{"compound": "La2Zn2Sn", "space_group": "#71", "method": "r2SCAN meta-GGA", "volume [A^3/atom]": 26}
{"compound": "ordered Sc0.5Al0.5N", "space_group": "#141", "system": "-1.5% (110) biaxial strain", "method": "mBEEF", "volume [A^3/atom]": 10}
{"compound": "Sc2NiZn", "space_group": "#225", "method": "r2SCAN meta-GGA", "volume [A^3/atom]": 17}
{"compound": "TaVAl", "space_group": "Imma", "method": "optPBE-vdW", "volume [A^3/atom]": 16}
{"compound": "orthorhombic iron disulfide", "lab value": "volume 13.61 Å³/atom (diffraction)", "method": "r2SCAN meta-GGA", "volume [A^3/atom]": 13}
{"compound": "Ag7TaO6", "space_group": "#146", "method": "OFR2", "volume [A^3/atom]": 16}
{"compound": "tungsten phosphide", "space_group": "#109", "lab value": "WP (Pnma): volume 14.39 Å³/atom (diffraction)", "method": "optB88-vdW", "volume [A^3/atom]": 15}
{"compound": "zinc metatitanate", "space_group": "#2", "system": "-1% (001) biaxial strain", "method": "DFT (PBEsol)", "volume [A^3/atom]": 14}